Calculated properties

We ran r2SCAN+rVV10 on Dy₂LaCs₃Se₆ (C2/m) and found that its Vzz(La) is 5.35 ×10²¹ V/m², its La quadrupolar asymmetry parameter ηQ is 0.07, its magnitude of e²qQ/h at the La site is 26.6 MHz and its highest pure quadrupole resonance frequency of lanthanum is 5.71 MHz. We ran r2SCAN shifted to the HSE06 gap on Sr2CaWO6 (I4/m) and found that its direct absorption onset at α = 1 μm⁻¹ is 4.82 eV, its calculated absorption onset relative to the band gap is 0.27 eV, its direct absorption onset at α = 10 μm⁻¹ is 5.00 eV, its direct optical absorption coefficient α at λ = 589 nm is 0.00 per μm and its theoretical maximum power conversion efficiency of a 0.5 μm thick solar cell from direct absorption is 0.0 %. We ran r2SCAN+rVV10 on ZrSeS (Pmn2₁) and found that its elastic modulus c44 is 5.3 GPa, its elastic modulus c55 is 7.3 GPa and its elastic modulus c66 is 49.1 GPa. As measured, CdP2 (P43212) has a band gap of 2.02 eV (single crystal, 293 K). As measured, CdP2 (phase not stated) has a band gap of 2.02 eV. We ran HSE06 hybrid DFT on CdP₂ (P2₁/c) and found that its calculated min. direct gap is 1.18 eV and its calculated electronic band gap Eg with SOC included is 1.18 eV.